Calculated properties

- NpCoPt [Imma]: r2SCAN formation enthalpy -0.5 eV atom⁻¹
- cubic CaKCl₃: r²SCAN+rVV10 ρ 2.05 g cm⁻³, E_hull (compound itself excluded from the hull) 67 meV atom⁻¹, E_coh per atom 3.98 eV atom⁻¹; vs observed: CaKCl3 (chlorocalcite, Pnma): density = 2.155 g/cm³ (calculated from unit cell, X-ray)
- ZnZr₃N [Cmcm], (130) surface: r2SCAN E_surf 1.8 J/m^2
- MgLiSb [P6₃mc]: r2SCAN formation enthalpy -0.6 eV atom⁻¹
- CdLiRbO₂ [C2/m]: r2SCAN ρ 4.85 g cm⁻³, E_hull (compound itself excluded from the hull) 0 meV atom⁻¹, E_coh per atom 3.29 eV atom⁻¹
- Co₂FeEr₂ [Immm]: r2SCAN mean atomic volume 17 A^3/atom
- In₃CuP₂Te₂ [P4̄m2]: AFQMC on cohesion (with the RPA's size correction) AFQMC cohesive energy 3.25 eV atom⁻¹, proportion of the cohesion energy arising from correlation effects 49.6 %
- chalcopyrite MgSiP₂: diffusion Monte Carlo on cohesion (with LDA's fixed nodes, against r²SCAN) DMC correction to the cohesive energy -0.05 eV atom⁻¹
- orthorhombic YF₃ [Pnma]: r2SCAN total magnetic moment per atom 0.0 μB/atom
- Ti2Ni [I4/mmm], (213) surface, no spin: r2SCAN E_surf 2.3 J/m^2
- GaNi₄La [P6̄m2]: r2SCAN ρ 8.34 g cm⁻³, E_hull (compound itself excluded from the hull) 35 meV atom⁻¹, E_coh per atom 4.60 eV atom⁻¹, D(E_F) 0.56 per eV per atom
- Cr₃BO₆ [Pnma]: r2SCAN formation enthalpy -2.5 eV atom⁻¹
- Hf3RuRh4 [Pbam]: r2SCAN shear modulus μ 77 GPa, tensile modulus 205 GPa
- Ni₅Fe₇ [P4/mmm], (001) surface: r2SCAN E_surf 2.4 J/m^2
- Ca₄YO₁₀B₃ [Cm]: HSE06 computed direct band gap 6.25 eV
- Al₂SeS₂ [Cc]: derived from diffusion Monte Carlo on cohesion (with LDA's fixed nodes) and from the RPA on formation and cohesion (on r²SCAN's orbitals) RPA underestimation of the cohesive energy 0.20 eV atom⁻¹
- WSi [P2₁3], (110) surface: r2SCAN workfunction 4.9 eV
- Zn₂Na₄Cs₂O₅ [P4₂/mnm]: r²SCAN+rVV10 mean atomic volume 17 A^3/atom
- F [Cmce]: r²SCAN+rVV10 ρ 2.42 g cm⁻³, E_hull (compound itself excluded from the hull) -93 meV atom⁻¹, E_coh per atom 0.94 eV atom⁻¹; vs observed: F (solid): cohesive energy = 0.84 eV per atom; F2 (solid): density = 1.9 g/cm³
- RbOH [Cmc2₁]: HSE06 computed VBM–CBM gap 5.3 eV
- Ni₆FeTi [P4/mmm]: r2SCAN compression modulus 213 GPa
- SnBi₁₂O₂₀ [I23]: r2SCAN total magnetic moment per atom 0.0 μB/atom
- rocksalt BaTe [Fm3̄m]: r²SCAN+rVV10 mean atomic volume 43 A^3/atom; vs observed: volume = 42.62 Å³/atom (diffraction)
- Cd₄TeS₃ [Pmn2₁]: r²SCAN+rVV10 mean atomic volume 27 A^3/atom